Calculated properties

When zirconium nitride (ZrN) (P6₃/mmc, #194) is calculated with DFT (PBEsol), the minimum optical phonon frequency ω_min at the Γ point (imaginary modes negative) is 189.6 1/cm.
When CoAg intermetallic (P4mm, #99) is calculated with MACE-MPA-0 (machine-learned potential), the ΔE_f is 0.31 eV per atom.
When ordered ZnSn₀.₅Ge₀.₅O₃ (R3, #146) (biaxially strained by +1.2% in the (0001) plane) is calculated with optB88-vdW, the volume is 11.3 Å³ per atom.
When anatase HfO2 (I41/amd) is calculated with r2SCAN meta-GGA, the calculated smallest direct gap is 5.308 eV. Experiment gives HfO2 (monoclinic, P21/c) a smallest direct gap of 5.61 eV (powder, 300 K, diffuse reflectance).
When a 2D slab of AsSbSeTe₂ is calculated with HSE06 hybrid DFT, the ionisation energy is 5.27 eV.
When CSi₃ (P-4m2, #115) (+4.5% shear, axes [100] and [001]) is calculated with r2SCAN meta-GGA (remark: doubtful: it includes the strain energy of another functional's geometry), the strain energy is 11.60 meV per atom.
We ran PW91 on zinc oxide (ZnO) (+2% axial strain in the [1-100] direction) and found that its volume is 12.2 Å³ per atom. Experiment gives unstrained ZnO (P63mc) a volume of 11.90 Å³/atom (293 K, diffraction).
When h-BN (P63/mmc) (-3% uniaxial strain along [11-20]) is calculated with rev-vdW-DF2, the volume is 8.7 Å³ per atom. When unstrained BN (P63/mmc) is measured, the volume is 9.04 Å³/atom (diffraction).
We ran GLLB-SC on ordered AlP₀.₂₅As₀.₅Sb₀.₂₅ (Pmm2, #25) (+1% axial strain in the [001] direction) and found that its calculated electronic band gap is 1.69 eV.
When Fe₃Co₂Ni₇ intermetallic (Pmmm, #47) is calculated with rSCAN, the net spin moment is 1.44 μB per atom.
When 14H-SiC (P3m1) is calculated with DFT (PBE), the unit-cell edge length a is 3.095 angstrom, the cell parameter along the c axis is 35.43 angstrom, the density is 3.172 g/cm3, the ⟨d_NN⟩ is 1.895 angstrom and the shortest interatomic distance involving Si is 1.894 angstrom. Experiment gives SiC (P3m1) a = 3.08, c = 35.277 Å (diffraction). Experiment gives SiC (α, P63mc) a density of 3.2 g/cm³ (ceramic, sintered).
We ran DFT (PBEsol) on ordered Hf₀.₅Zr₀.₂₅Ti₀.₂₅N (P2/m, #10) (-1.5% (001) biaxial strain, out-of-plane dimension fixed) and found that its ⟨d_NN⟩ is 2.191 angstrom, its shortest Ti nearest-neighbour distance is 2.180 angstrom and its longest Ti bond length in the first coordination shell is 2.181 angstrom.
When Na₂BiSbO₄ (C2, #5) (C2 chemical order, 67% hetero-pairs) is calculated with PBEsol+D3(BJ) (remark: doubtful: it relaxed to a cell whose proportions differ from the given one's by over 8%), the calculated electronic band gap is 0.65 eV.
When H-LaBO₃ (+2% axial strain in the [001] direction) is calculated with DFT (PBE), the longest O bond length in the first coordination shell is 1.385 angstrom and the ⟨ε_⊥⟩ is -0.454 %.
We ran DFT (PBEsol) on tin oxide (SnO₂) (P3₂21, #154) and found that its density is 5.003 g/cm3, its ⟨d_NN⟩ is 1.954 angstrom, its unit-cell edge length a is 5.259 angstrom, its cell parameter along the c axis is 6.264 angstrom and its mean bond length between the Sn site and its 4 nearest neighbours is 1.960 angstrom. When SnO2 (tetragonal, P42/mnm) is measured, the density is 6950 kg/m³ (293 K).
We ran DFT (PBE) on iron oxide (Fe₂O₃) (R-3c, #167) (+0.5% axial strain in the [1-100] direction) and found that its mean density of states in a window of roughly ±0.2 eV centred on E_F is 0.759 states/eV per atom, its near-E_F spin polarization is -98.53 %, its maximum spin magnetic moment on a single atom is 0.863 μ_B, its strain energy is -0.280 meV per atom and its uniaxial normal stress (compression negative) is -0.138 GPa. In experiments on unstrained Fe2O3 (α, R-3c), the ordered moment is 4.9 μB (for Fe, 4.2 K).
When rhombohedral BiFeO₃ is calculated with HSE03 (remark: not the ground state), the calculated electronic band gap is 2.48 eV.
When lead neodymium vanadium oxide (PbNdV₂O₅) (P4/mmm, #123) is calculated with r2SCAN+rVV10 (remark: doubtful), the mean density of states in a window of roughly ±0.2 eV centred on E_F is 0.568 states/eV per atom.
When Au2CuSn3 (P63/mcm) is calculated with DFT (PBE) (remark: without LO-TO splitting), the highest Γ-point phonon frequency is 187 1/cm.
We ran DFT (PBEsol) on ZrSiS (P4/nmm, #129) and found that its unit-cell edge length a is 3.515 angstrom, its cell parameter along the c axis is 8.041 angstrom, its density is 5.061 g/cm3, its ⟨d_NN⟩ is 2.585 angstrom, its shortest S nearest-neighbour distance is 2.635 angstrom and its longest S bond length in the first coordination shell is 2.813 angstrom. In the lab, ZrSiS (P4/nmm) shows a = 3.546, c = 8.055 Å (tetragonal layered) and a density of 4.91 g/cm³ (tetragonal, directly measured density).
We ran DFT (PBE) on HfZrO4 (I-4m2) and found that its calculated electronic band gap is 4.05 eV.
We ran r2SCAN meta-GGA on PbZn2N2 (P2/m) and found that its calculated electronic band gap is 0.00 eV.
We ran HSEsol on stannite Cu₂ZnSnS₄ and found that its calculated smallest direct gap is 1.090 eV.
We ran DFT-LDA on lanthanum manganese aluminum oxide (La₂MnAlO₆) (P4/mmm, #123) and found that its density of states at the Fermi level is 0.312 states/eV per atom, its near-E_F spin polarization is -63.61 % and its maximum spin magnetic moment on a single atom is 1.986 μ_B.